{"formula": "tetragonal Pb2MnO4", "sg": "P-421c", "xc": "r2SCAN+D3", "volume per atom [A^3/atom]": 14.9, "lab value": "volume 14.98 Å³/atom (diffraction)"}
{"formula": "monoclinic Tl2SnS3", "sg": "C2/m", "xc": "HSE06", "volume per atom [A^3/atom]": 29.5, "lab value": "volume 27.15 Å³/atom (diffraction)"}
{"formula": "monoclinic lanthanum orthophosphate", "sg": "P21/c", "xc": "r²SCAN", "volume per atom [A^3/atom]": 12.9, "lab value": "volume 12.66 Å³/atom (diffraction)"}
{"formula": "rhombohedral LiCa3OsO6", "sg": "R-3c", "xc": "B3LYP", "volume per atom [A^3/atom]": 12.5, "lab value": "volume 12.17 Å³/atom (290 K, diffraction)"}
{"formula": "LiBa4Ga5Se12", "sg": "P-421c", "xc": "PBE+D3", "volume per atom [A^3/atom]": 27.3, "lab value": "volume 27.35 Å³/atom (93 K, diffraction)"}
{"formula": "cubic barium fluoride", "sg": "Fm-3m", "xc": "HSE06", "volume per atom [A^3/atom]": 19.9, "lab value": "volume 19.86 Å³/atom (diffraction)"}
{"formula": "PbHfO3", "sg": "Pbam", "xc": "revPBE+D3", "volume per atom [A^3/atom]": 14.2, "lab value": "volume 13.97 Å³/atom (diffraction)"}
{"formula": "NaCl-type rubidium hydride", "xc": "optB86b-vdW", "volume per atom [A^3/atom]": 26.3, "lab value": "volume 27.50 Å³/atom (diffraction)"}
{"formula": "orthorhombic Th2Se5", "sg": "Pbcn", "xc": "PBE0", "volume per atom [A^3/atom]": 24.4, "lab value": "volume 24.07 Å³/atom (diffraction)"}
{"formula": "monoclinic KCu3S2", "sg": "C2/m", "xc": "MS2", "volume per atom [A^3/atom]": 17.5, "lab value": "volume 18.23 Å³/atom (diffraction)"}
{"formula": "TlCl", "sg": "Pm-3m", "xc": "r²SCAN", "volume per atom [A^3/atom]": 28.3, "lab value": "volume 29.68 Å³/atom (diffraction)"}
{"formula": "cubic Ru2MnGe", "sg": "Fm-3m", "xc": "revTPSS", "volume per atom [A^3/atom]": 13.1}
{"formula": "CuAs2O4", "sg": "P42/mbc", "xc": "vdW-DF2", "volume per atom [A^3/atom]": 16.9, "lab value": "volume 14.65 Å³/atom (diffraction)"}
{"formula": "V6O13", "sg": "C2/m", "xc": "rev-vdW-DF2", "volume per atom [A^3/atom]": 11.4, "lab value": "volume 11.49 Å³/atom (diffraction)"}
{"formula": "c-Zr3N4", "sg": "I-43d", "xc": "r2SCANh", "volume per atom [A^3/atom]": 11.1, "lab value": "volume 10.94 Å³/atom (diffraction)"}
{"formula": "orthorhombic gadolinium manganite", "sg": "Pnma", "xc": "vdW-DF-cx", "volume per atom [A^3/atom]": 11.2, "lab value": "volume 11.59 Å³/atom (diffraction)"}